DFT results

(001)-oriented Au4Cu15Ge surface in P4/mmm by r²SCAN => surface formation energy 1.4 J m⁻²
(100)-oriented In2S4Sr surface in Pnma by r2SCAN+rVV10 => surface formation energy 0.8 J m⁻²
In7AlAs8 in F-43m, Li on In's site by the study of a defect (r2SCAN+rVV10, against HSE06's band edges) => ΔEf of the defect at midgap under optimal growth conditions for its formation 1.57 eV, defect formation energy at mid-gap on the lowest-energy site under the most favorable growth conditions 1.57 eV
MgO7S2 in P212121 by r²SCAN => volume per atom 13 Å³/atom
diamond (C), Ga_C defect by r2SCAN, against HSE06's band edges => acceptor level above the VBM 1.32 eV, deepest defect level measured from the nearest band edge 1.32 eV
La3NbSb5 in P63/mcm by r2SCAN+rVV10 => net magnetic moment μ 0.0 μ_B/atom
Ge2Rh4Y in Pnma by r²SCAN => net magnetic moment μ 0.0 μ_B/atom
(211)-oriented PbPd3 surface in Pm-3m by r²SCAN => surface formation energy 1.3 J m⁻²
C3Pb4Y10 in I4/mmm by r²SCAN => elongation of the Wulff shape 1, ECS flatness 1.66, percentage of total facet area from the dominant form in the equilibrium morphology 47 %, surface energy weighted by Wulff facet area fractions 0.859 J m⁻², E_form (5 nm NP) -0.543 eV/atom, sphericity (Wulff construction) 0.82
Hf2ZnAl5 in Pbam by r²SCAN => volume per atom 17 Å³/atom
GeO6TeZn in P321 by r²SCAN => optical dielectric constant calculated with r2SCAN 4.02
B2Co2Na in I4/mmm by r²SCAN => ρ 4.26 g/cm³, energy above the convex hull of competing phases 241 meV/atom, crystal binding energy relative to isolated atoms 4.57 eV/atom, N(EF) 0.38 per eV per atom
CePd2In in P63/mmc by r²SCAN => formation energy from the elements -0.8 eV/atom
chalcopyrite As2SnZn in I-42d by r2SCAN+rVV10 => formation energy from the elements -0.2 eV/atom; vs expt.: formation enthalpy = -58.6 kJ/mol
Ca2GaO6Ta in P21/m by r²SCAN => rigidity modulus 96 GPa, E-modulus 244 GPa
GaGeS3 in P-31m by r2SCAN+rVV10 => ρ 3.84 g/cm³, energy above the convex hull of competing phases 100 meV/atom, crystal binding energy relative to isolated atoms 3.75 eV/atom
MnPt6Ta in P4/mmm by r²SCAN => formation energy from the elements -0.7 eV/atom
BaMg2N2 in P-3m1, (10-11) surface by r²SCAN => surface formation energy 0.6 J m⁻²
Ge7Ir12Sc2 in P-6 by r²SCAN => ρ 14.81 g/cm³, energy above the convex hull of competing phases 71 meV/atom, crystal binding energy relative to isolated atoms 6.19 eV/atom, N(EF) 0.27 per eV per atom
MnPt5As in P4/mmm, neutral Mn vacancy by r²SCAN => ΔM_tot per vacancy -4.98 μB
(110)-oriented CoGa2Zr surface in I4mm by RPBE (remark: on (110), next to Co, Ga and Zr) => Ea(N2(g) dissociative adsorption, RPBE) 1.07 eV, dissociation barrier of adsorbed N2 (RPBE) 1.59 eV, transition-state energy ETS for dissociative adsorption of N2 with the RPBE functional 1.07 eV, RPBE energy of N2 fragments coadsorbed on neighboring sites -0.45 eV
B2 AlRh in Pm-3m, neutral V_Al defect, Al-rich by r²SCAN => E_f 2.1 eV
Mg3N2 in Ia-3 by r²SCAN => computed VBM–CBM gap 2.2 eV; vs expt.: band gap = 2.8 eV
GaNO2Zn2 in Cmc21, F_i defect by r2SCAN, against HSE06's band edges => defect donor level below the conduction band edge 1.46 eV, acceptor level above the VBM 1.18 eV, deepest defect level measured from the nearest band edge 1.18 eV
Ba3O5Ti in I4/mcm by r2SCAN+rVV10 => net magnetic moment μ 0.0 μ_B/atom
(01-12)-oriented C3NSc8 surface in R-3m by r2SCAN+rVV10 => surface formation energy 1.4 J m⁻²
CoGa5Y in P4/mmm by r²SCAN => rigidity modulus 62 GPa, E-modulus 153 GPa
Ca2Cu2HfS5 in C2/m by HSE06 => HSE06 hole complexity factor 1.4, smallest eigenvalue of the HSE06 hole effective mass tensor 0.39 m_0, HSE06 hole effective mass along the heaviest direction 2.49 m_0, smallest HSE06-calculated vertical energy distance from the hole band to the next band near the VB edge 0.08 eV, assured Nv*K* for holes (HSE06) 1.4, assured hole density-of-states effective mass (HSE06) 0.96 m_0
Al8CaFe4 in I4/mmm by r²SCAN => bulk elastic modulus 101 GPa
Mo13O33 in C2 by r²SCAN => bulk elastic modulus 177 GPa
alpha-Si3Ta5 in I4/mcm by r²SCAN (remark: +2.11 eV on another face) => E_ads(H) − E_ads(N) (r2SCAN) 1.69 eV
CaF2-type N2U by r2SCAN+rVV10 => volume per atom 12 Å³/atom; vs expt.: volume = 12.48 Å³/atom (diffraction)